Q: What does SCAN give for CaAgAs in P-6m2?
A: The density of states within about 0.2 eV of the Fermi energy is 0.197 states/eV per atom, the mean Fermi velocity ⟨v_F⟩ is 4.233 10⁵ m/s and the ΔE (vs. P63mc phase) is 63.92 meV per atom.

Task: estimate the DFT (PBEsol) result for tetragonal MgCd2HgS4 in I-42m, tetragonal (remark: doubtful).
Answer: relative permittivity ε_r (electronic contribution, averaged over directions) 6.296 and mean long-wavelength refractive index 2.509

Q: What does DFT (r2SCAN) give for tetragonal RuMn2Al3 in P4/mmm, tetragonal (remark: doubtful)?
A: The V/N is 13.6 A^3/atom.

Task: estimate the PET-OMAD-S (machine-learned potential) result for hexagonal ZrPdGe in P6_3mc, hexagonal.
Answer: heat of formation -0.89 eV/atom

Task: estimate the PBEsol+SOC result for TiFeNiAl in F-43m (remark: doubtful).
Answer: magnetization M 0.06 Bohr magnetons per atom

Q: What does r²SCAN+rVV10 give for monoclinic C6H18SSi2 in C2/c, monoclinic (P = 6 GPa)?
A: The V/N is 7.4 A^3/atom.
As measured, C6H18SSi2 (C2/c) at ambient pressure has a volume of 10.43 Å³/atom (100 K, diffraction).

Task: estimate the rVV10 result for monoclinic C6H4S4 in P2_1/c, monoclinic (P = 3 GPa) (remark: doubtful).
Answer: conduction-band effective mass 1.20 m_0

Task: estimate the rMS-RPBEl result for rhombohedral W2TiTa2C5 in R3m, rhombohedral.
Answer: theoretical VBM–CBM gap 0.00 eV

Q: What does HSE06+D3(BJ) give for monoclinic MnC2N2S2 in C2/m, monoclinic (spin-parallel state)?
A: The theoretical VBM–CBM gap is 3.26 eV.
When MnC2N2S2 (C2/m) is measured, the band gap is 4.2 eV (powder, diffuse reflectance).

Task: estimate the PET-OMat-S (machine-learned potential) result for trigonal Ti5Cu3Ga2 in P3m1, trigonal.
Answer: V/N 15.5 A^3/atom

Q: What does hybrid DFT (HSE06) give for Li2ZnBr2I2 in P1?
A: The lattice parameter a is 5.961 Å, the unit-cell parameter b is 6.063 Å, the lattice constant c is 7.401 Å, the calculated density is 3.664 g/cm3, the average nearest-neighbor distance ⟨d_NN⟩ is 2.526 Å and the minimum first-shell distance around Br is 2.456 Å.

Q: What does DFT (r2SCAN) give for monoclinic ScGa3Al3N7 in Cm, monoclinic (-1.5% [010] uniaxial strain)?
A: The maximum first-shell bond length around scandium is 2.103 Å and the average transverse strain is 0.367 %.

Q: What does hybrid DFT (HSE06) give for rhombohedral Ga4In3N7 in R3m, rhombohedral?
A: The conduction-band effective mass is 0.24 m_0.

Q: What does MACE-MPA-0 (machine-learned potential) give for tetragonal SiO2 in I4_1/amd, tetragonal (-1% [100] uniaxial strain)?
A: The V/N is 20.4 A^3/atom.
In the lab, unstrained SiO2 (P3221) shows a volume of 12.55 Å³/atom (diffraction).

Q: What does hybrid DFT (HSE06) give for monoclinic SrPbZr3O8 in Cm, monoclinic?
A: The theoretical direct band gap is 4.924 eV.

Q: What does PET-MAD-S 1.6 (machine-learned potential) give for monoclinic Na2SiS3 in C2/m, monoclinic?
A: The V/N is 22.4 A^3/atom.